Calculated properties

triclinic Ga5GeAs3Te (space group P1), (001) facet by r²SCAN+rVV10 -> E_surf 0.92 J/m²
wolframite WNiO4 by r²SCAN+U, at 300 K with vibrations -> finite-temperature volume V at 300 K (r²SCAN+U, vibrations included) 10.83 Å^3/atom; vs lab value: volume 10.65 Å³/atom (diffraction)
Ba2Nd3Te6 (space group C2/m) by r²SCAN -> electrical resistivity due to phonon scattering at 300 K in the direction of highest conductivity, calculated with r²SCAN 47.88 uOhm cm
orthorhombic Cu4CeBa2O8 (space group Cmmm) by r²SCAN+U -> net spin moment 0.00 μB/atom
monoclinic CrLa2O6 (space group C2/c) by r²SCAN -> volumetric mass density 5.51 g/cm^3, decomposition energy (negative if stable) -91 meV/atom, cohesive energy per atom 6.19 eV per atom
monoclinic AgCsCl4 (space group C2/c) by rev-vdW-DF2 -> cell volume per atom 29.9 Å^3/atom
orthorhombic CoMnB3 (space group Cmcm), (170) facet by r²SCAN -> work function φ 4.92 eV
monoclinic MnBa2O3 (space group C2/c) by r²SCAN+U (remark: without scattering by spins) -> r2SCAN+U phonon thermal conductivity in the a direction at 300 K from Boltzmann transport theory 1.72 W/m-K, lattice contribution to the thermal conductivity along b at 300 K (Peierls–Boltzmann equation, r2SCAN with a Hubbard U correction) 1.92 W/m-K, κ_ph ∥ c (300 K, BTE, r2SCAN with Hubbard U) 2.15 W/m-K, phonon thermal conductivity κ_ph in the direction where it is highest, from the Boltzmann equation with r2SCAN+U at 300 K 2.15 W/m-K, average κ_L at 300 K without isotope scattering (r2SCAN+U, phonon BTE) 1.93 W/m-K
monoclinic UNa2Se3 (space group C2/m) by r²SCAN+U -> G 20 GPa, modulus of elasticity 51 GPa
tetragonal Zn2CdMgTe4 (space group I-4) by r²SCAN+rVV10 -> volumetric mass density 5.22 g/cm^3, decomposition energy (negative if stable) 10 meV/atom, cohesive energy per atom 2.71 eV per atom
Al2O3 (space group Pna21), (120) surface by r²SCAN -> E_surf 1.85 J/m²; vs lab value: Al2O3 (phase not stated): mean surface energy 0.905 J/m² (polycrystal)
La2TeI2 (space group R-3m) by rev-vdW-DF2 -> net spin moment 0.00 μB/atom